B2 TiCu by DFT (LDA) => volume 13.6 Å³/atom; vs observed: TiCu (P4/mmm): volume 14.08 Å³/atom (diffraction)
hcp scandium [P6₃/mmc] by DFT (r2SCAN) => volume 24.9 Å³/atom; vs observed: volume 24.97 Å³/atom (diffraction)
TiTaW₆ [Pmmm] by DFT (r2SCAN) => volume 16.1 Å³/atom
Fe2O3 [R-3c], -3% uniaxial strain along [0001] by MACE-MPA-0 (machine-learned potential) => volume 10.8 Å³/atom; vs observed: unstrained Fe2O3 (R-3c): volume 10.06 Å³/atom (diffraction)
MoCo₂B₄ [Immm], biaxially strained by +3% in the (010) plane by vdW-DF-cx => volume 8.5 Å³/atom; vs observed: unstrained MoCo2B4 (Immm): volume 8.34 Å³/atom (diffraction)
Sr₂SnMnO₆ [P4/mmm] by DFT (PBE) (remark: not the ground state) => volume 12.7 Å³/atom
BaSrZr₂O₆ [Cmmm] by DFT (PBEsol) => volume 14.3 Å³/atom
Zr₂Ag [I4/mmm] by MACE-MPA-0 (machine-learned potential) => volume 21.5 Å³/atom; vs observed: volume 21.08 Å³/atom (diffraction)
Ge₃C [P-4m2] by PET-OMat-S (machine-learned potential) => volume 17.4 Å³/atom
InGaAs₂ [P3m1] by revTPSS => volume 25.7 Å³/atom
HfTaTi₂Si₄ [Pmmm] by PET-OMat-S (machine-learned potential) => volume 15.8 Å³/atom
PdNiSi₂ [Pmc2₁] by PET-OMat-S (machine-learned potential) => volume 13.5 Å³/atom
Pb₆SeS₅ [C2/m], biaxially strained by -1.5% in the (010) plane by DFT (PBE) => volume 27.1 Å³/atom
KLaTi2O6 [Amm2], at 8 GPa by DFT (PBE) => volume 11.7 Å³/atom
Na₅LiS₆ [Amm2] by PET-OMat-S (machine-learned potential) => volume 22.0 Å³/atom
MgPb₂Sn₃S₆ [P4/mmm] by DFT (PBE) => volume 24.9 Å³/atom
K₂VSi₂O₇ [C2/c] by PBE+U => volume 13.0 Å³/atom
Ni₂SiGe [Pmc2₁] by DFT (PBEsol) => volume 12.5 Å³/atom
Mn₂Fe₃PdNi₄ [P4mm], uniaxial strain ε = +1.5% along [110] by DFT (PBE) => volume 12.3 Å³/atom
AlGaO₃ [R3c], biaxially strained by +2.4% in the (0001) plane by DFT (LDA) => volume 9.2 Å³/atom
Mg2Cd2Se3Te [P3m1] by PET-MAD-S 1.6 (machine-learned potential) => volume 29.3 Å³/atom
Pd₂GeSi [Pmn2₁], uniaxial strain ε = +1.5% along [001] by DFT (PBE) => volume 15.9 Å³/atom
In₂NI [P-6m2] by DFT (LDA) => volume 26.5 Å³/atom
InY₂AlN₄ [P3m1], P3m1 configuration, 30% heteroatomic pairs by MACE-MPA-0 (machine-learned potential) => volume 16.0 Å³/atom
Sr3MnRuO6 [R-3c] by PBE+U => volume 14.1 Å³/atom
TiVO₄ [Cmmm] by DFT (PBE) => volume 10.4 Å³/atom
ZrTiN [Cmmm], -2% uniaxial strain along [010] by DFT (PBE) => volume 14.1 Å³/atom
In5GaAs2P4 [P1], -2% uniaxial strain along [010] by MACE-MPA-0+D3(BJ) (machine-learned potential) => volume 25.5 Å³/atom
BaPd₂PAs [P4/mmm] by DFT (PBEsol) => volume 20.8 Å³/atom
W₂SSe₃ [P3m1] by PBE+D3(BJ) => volume 19.2 Å³/atom
Sc4Al3N7 [R-3m], +2% biaxial strain in the (0001) plane by MACE-MPA-0+D3(BJ) (machine-learned potential) => volume 10.3 Å³/atom
NbVO5 [Cm], at 8 GPa by PET-OMat-S (machine-learned potential) => volume 12.9 Å³/atom